[PET-MAD, Reuss's bound at 300 K, on a structure that the potential relaxed and DFT didn't] zinc-blende ZnS: compression modulus = 73 GPa [measured: bulk modulus 77 GPa (zincblende, low-temperature limit)]
[DFT (PBEsol)] CaFe4Sb12 [#204]: P-wave velocity = 4.63 km/s, transverse acoustic velocity = 2.61 km/s, Debye temp. = 306 K
[PBE+D3] CsYHgSe3 [#63]: volume per atom = 30.8 Å³/atom [measured: volume 30.65 Å³/atom (153 K, diffraction)]
[r2SCAN meta-GGA] CsTmZnTe3 [Cmcm]: lattice parameter a = 4.378 Å, cell length b = 17.109 Å, length of lattice vector c = 11.591 Å [measured: a = 4.347, b = 16.712, c = 11.516 Å (153 K, diffraction, on the paper's own axes)]
[r²SCAN+rVV10] YAG (Y3Al5O12) [Ia-3d]: P-wave velocity = 8.66 km/s, transverse acoustic velocity = 4.99 km/s, Debye temp. = 748 K [measured: longitudinal speed of sound 8.52 km/s (garnet, 298 K, zero-pressure intercept of fit to high-pressure data, sideband fluorescence), transverse speed of sound 4.95 km/s, Debye temperature 750 K (single crystal)]
[rev-vdW-DF2] LiLuF4 [I41/a]: lattice parameter a = 5.147 Å, length of lattice vector c = 10.584 Å [measured: a = 5.126, c = 10.53 Å (scheelite, single crystal)]
[vdW-DF3-opt2] CsCl-type FeAl: isotropic modulus of rigidity = 104 GPa, isotropic Young's modulus = 263 GPa, isotropic Poisson's ratio = 0.263, elastic stiffness constant C11 = 270 GPa, elastic stiffness constant C12 = 142 GPa, elastic stiffness constant C13 = 142 GPa [measured: Young's modulus 260 GPa]
[BEEF-vdW] hübnerite (MnWO4): elastic stiffness constant C33 = 239 GPa, elastic stiffness constant C44 = 51.4 GPa, elastic stiffness constant C66 = 20.9 GPa
[r²SCANh] eulytite (Bi4Si3O12) (remark: of the electrons alone, at long wavelengths): optical refractive index = 1.94, refractive index anisotropy (Δn) = 0.000 [measured: refractive index 2.05 (at 589 nm)]
[HSE06+D3] orthoferrite YbFeO3 [Pnma]: calculated energy gap = 3.65 eV [measured: optical gap 2.1 eV (orthorhombic)]
[DFT (PBEsol)] Ni2NbAl [Fm-3m]: formation energy = -0.45 eV per atom
[r²SCAN, corrected for spin-orbit coupling] IrSb3 [#204]: calculated min. direct gap = 0.37 eV